First-principles data

Formula, Symmetry, System, experiment, Method, Remark, Result
(010) ordered Bi2S2.5Se0.5 surface, No. 12, 4.0 Å film, -, MS1, doubtful: it includes the strain energy of another functional's geometry, specific surface energy 0.16 J/m^2
Pb5SSe3Te, No. 8, -, -, GGA-PBEsol, doubtful: the gap is so narrow that the bands may be inverted, hole effective mass (harmonic mean over directions) 0.103 m0
VW2TaS8, No. 156, "neutral W monovacancy (site 1 of 2), 36-atom cell", -, rVV10, doubtful, total spin magnetic moment of the cell 3.192 Bohr magnetons
K2TiRuO6, Fm-3m, "neutral K vacancy, 40-atom cell", -, r2SCAN+rVV10, -, DOS near E_F (about ±0.4 eV) 0.412 states/eV per atom
CoAgCu, P2/m, -, -, SOGGA11, -, DOS near E_F (about ±0.4 eV) 0.908 states/eV per atom; spin polarisation in the vicinity of the Fermi level -61.33 %; largest single-site spin moment (m_max) 1.678 Bohr magnetons
GaAl2As2Sb, No. 1, "neutral Ga antisite on the As site (site 2 of 4), 48-atom cell", -, r2SCAN+D4, "doubtful: the moment doesn't fit the electron count, so bands are partly filled on this k-mesh", total spin magnetic moment of the cell 0.522 Bohr magnetons; largest single-site spin moment (m_max) 0.079 Bohr magnetons
sillimanite (Al2SiO5), -, "Bi replacing Al (4-fold site), 1 in 16", "undoped Al2SiO5 (Pnma): band gap 9.1 eV (single crystal, XPS valence edge plus core-level electron energy loss onset)", HSE06, -, theoretical largest eigenvalue gap in the neighborhood of the Fermi level 5.002 eV; theoretical energy of the lowest unoccupied state relative to the highest occupied state 5.002 eV
KNaTl2Br4, No. 10, "Cd replacing Tl (site 1 of 2), 1 in 8", -, B3PW91, doubtful, theoretical largest eigenvalue gap in the neighborhood of the Fermi level 1.692 eV
SnGe3Se3Te, Cm, "(010) surface, 8.1 Å film", -, GGA-PBEsol, -, specific surface energy 0.31 J/m^2
(100) Zr4NiGa surface, No. 97, 6.7 Å film, -, MACE-MPA-0 (machine-learned potential), -, specific surface energy 1.79 J/m^2
CoCuO3, No. 148, -, -, GGA-PBEsol, -, DOS near E_F (about ±0.4 eV) 0.838 states/eV per atom
Hf2WGa2, No. 127, -, -, SevenNet-l3i5 (machine-learned potential), -, volume per atom 17.9 Å^3/atom
(110) RhPdZnAl surface, No. 99, 6.4 Å film, -, HSE12s, -, DOS near E_F (about ±0.2 eV) 0.301 states/eV per atom
Hf2CoAu, P21/m, -, -, r²SCAN, -, cell parameter a 5.532 Å; cell length b 4.176 Å; cell parameter along the c axis 6.747 Å; mass per unit volume 14.30 g/cm3; mean nearest-neighbour distance 2.645 Å; lattice angle β of the conventional cell 114.1 °
AlB2-type NbB2, -, "Al replacing B, 12.5% Al", -, r²SCAN, -, cell parameter a 3.235 Å; cell parameter along the c axis 3.345 Å; average distance from the dopant site to its 3 nearest neighbors 2.027 Å; change in cell volume per atom 9.444 %
(100) PtCu2Al surface, No. 119, 3.7 Å film, -, EAM (force field), -, specific surface energy 1.88 J/m^2
TiSn3S8, No. 156, -, -, r2SCANh, -, theoretical largest eigenvalue gap in the neighborhood of the Fermi level 1.410 eV; theoretical energy of the lowest unoccupied state relative to the highest occupied state 1.410 eV
(110) Heusler FeCo2Ga surface, -, 8.0 Å film, -, r²SCAN, -, DOS near E_F (about ±0.2 eV) 0.426 states/eV per atom; largest single-site spin moment (m_max) 3.079 Bohr magnetons
Sc4GeAs2Se, P2/m, -, -, HSE06, doubtful: it includes the strain energy of another functional's geometry, heat of formation -1.51 eV atom⁻¹
(100) Ba2CuN2 surface, No. 139, 6.0 Å film, -, SevenNet-l3i5 (machine-learned potential), -, specific surface energy 0.68 J/m^2
(100) Ba2GaSnAs surface, No. 11, 7.5 Å film, -, GGA-PBEsol, -, specific surface energy 0.29 J/m^2
MnRh6Cd3In2, Cmmm, -, -, BEEF-vdW, -, DOS near E_F (about ±0.4 eV) 0.617 states/eV per atom; spin polarisation in the vicinity of the Fermi level 17.62 %; largest single-site spin moment (m_max) 3.885 Bohr magnetons
InAuZrTe3, No. 2, "Zn replacing In, 1 in 6", -, GGA-PBEsol, -, cell parameter a 4.021 Å; cell length b 8.732 Å; cell parameter along the c axis 9.754 Å; change in cell volume per atom -1.712 %
VSn3S3Se5, No. 6, -, -, rVV10, -, magnetization M 0.06 μ_B/atom